Calculations on InNbRuS5 [I-4, No. 82] with r2SCAN+rVV10 yield a volume of 20.1 Å³ per atom.
With hybrid DFT (HSE06), we obtain for BaMgTe2 [Fdd2, No. 43] a volume of 38.0 Å³ per atom.
Calculations on B8O3S6 [P321] with r2SCAN+rVV10 yield a volume of 14.1 Å³ per atom.
Calculations on CrGe2O6 [I41md, No. 109] with r2SCAN+U yield a volume of 9.4 Å³ per atom.
With DFT (r2SCAN), we obtain for Ba2O(O2) [C2/m, No. 12] a volume of 18.5 Å³ per atom.
With DFT (r2SCAN), we obtain for Y8Ge [P-62m, No. 189] a volume of 31.1 Å³ per atom.
Calculations on LaHfSbO6 [Pna21, No. 33] with r2SCAN+rVV10 yield a volume of 13.3 Å³ per atom.
Calculations on LaCu(CO3)2 [Pbcn, No. 60] (spin polarisation off) with r2SCAN+rVV10 yield a volume of 12.2 Å³ per atom.
Calculations on In3SbS4 [P-4m2, No. 115] with r2SCAN+rVV10 yield a volume of 24.1 Å³ per atom.
With DFT (r2SCAN), we obtain for La2ScNiPt2C4 [Pmm2, No. 25] a volume of 16.0 Å³ per atom.
Calculations on Sr2MgHgSn2 [P3m1] with r2SCAN+rVV10 yield a volume of 29.0 Å³ per atom.
With DFT (r2SCAN), we obtain for La2PtGe2 [I41md, No. 109] (spin polarisation off) a volume of 24.7 Å³ per atom.
With DFT (r2SCAN), we obtain for MnPtGa [F-43m] a volume of 17.7 Å³ per atom. As measured, MnPtGa (P63/mmc) has a volume of 15.08 Å³/atom (diffraction).
With optB86b-vdW, we obtain for Cu2GeSb2S6 [P1, No. 1] (spin polarisation off) a volume of 23.6 Å³ per atom.
With r2SCAN+U+rVV10, we obtain for FeNb2O7 [P-1, No. 2] a volume of 12.3 Å³ per atom.
With DFT (r2SCAN), we obtain for Y7B [C2/m, No. 12] a volume of 29.9 Å³ per atom.
Calculations on BaLa2SnTe2 [C2/c, No. 15] with DFT (r2SCAN) yield a volume of 38.3 Å³ per atom.
Calculations on Cu5Se3 [I4/mmm, No. 139] with r2SCAN+rVV10 yield a volume of 16.9 Å³ per atom.
With DFT (r2SCAN), we obtain for SrTl2 [P63/mmc, No. 194] a volume of 31.4 Å³ per atom. Measurements on it find a volume of 30.53 Å³/atom (diffraction).
Calculations on Ga3Br5 [P-1, No. 2] with r2SCAN+rVV10 yield a volume of 31.5 Å³ per atom.
With DFT (r2SCAN), we obtain for Ga2SiO3 [P21, No. 4] a volume of 14.4 Å³ per atom.
With r2SCAN+U, we obtain for CuZnV2O6 [C2, No. 5] a volume of 10.9 Å³ per atom.
Calculations on Cu2Mo2Te5 [P-3m1] with r2SCAN+rVV10 yield a volume of 23.9 Å³ per atom.
Calculations on orthorhombic ytterbium ferrite with DFT (r2SCAN) yield a volume of 10.9 Å³ per atom. When it is measured, the volume is 11.01 Å³/atom (diffraction).
With DFT (r2SCAN), we obtain for HgSnAs2 [I-42d, No. 122] a volume of 28.5 Å³ per atom.
With DFT (r2SCAN), we obtain for Tl6Ba6Hf4IrTa7O36 [R-3m, No. 166] a volume of 14.1 Å³ per atom.
With DFT (r2SCAN), we obtain for VCrGe2 [Pbam, No. 55] a volume of 14.7 Å³ per atom.
Calculations on BaGa2GeTe5 [I-4] with DFT (r2SCAN) yield a volume of 39.0 Å³ per atom.
With DFT (r2SCAN), we obtain for Ti4GaB7 [Cmcm, No. 63] a volume of 9.5 Å³ per atom.
With r2SCAN+rVV10, we obtain for HfNi4As4 [I4/mmm, No. 139] a volume of 15.9 Å³ per atom.
With DFT (r2SCAN), we obtain for CeMnFeB6 [Imm2, No. 44] a volume of 9.2 Å³ per atom.
Calculations on CaTiN2 [Pmmn, No. 59] with DFT (r2SCAN) yield a volume of 13.3 Å³ per atom. When CaTiN2 (Pmmn) is measured, the volume is 13.41 Å³/atom (293 K, diffraction).